Calculated properties

Q: What does DFT (r2SCAN) give for CsAsO3 in Pbcm, orthorhombic?
A: The average volume per atom is 19.3 Å^3/atom.

Q: What does DFT (PBE) give for LiMgPdH6 in F-43m, cubic?
A: The average volume per atom is 8.0 Å^3/atom.

Task: estimate the r²SCAN+rVV10 result for IF5 in I4, tetragonal.
Answer: average volume per atom 14.4 Å^3/atom
As measured, IF5 (C2/c) has a volume of 15.91 Å³/atom (diffraction).

Task: estimate the DFT (PBE) result for LaRu4B4 in P4_2/n, tetragonal.
Answer: average volume per atom 12.8 Å^3/atom
In the lab, LaRu4B4 (P42/n) shows a volume of 12.68 Å³/atom (diffraction).

Q: What does DFT (r2SCAN) give for ZrNb3 in Cmmm?
A: The average volume per atom is 19.2 Å^3/atom.

Task: estimate the DFT (r2SCAN) result for LuTa2B6 in P6/mmm, hexagonal.
Answer: average volume per atom 9.6 Å^3/atom

Task: estimate the DFT (r2SCAN) result for Ni2SeS in P-6m2.
Answer: average volume per atom 15.1 Å^3/atom

Q: What does hybrid DFT (HSE06) give for Ag2CaSiSe4 in I-42m, tetragonal?
A: The average volume per atom is 24.5 Å^3/atom.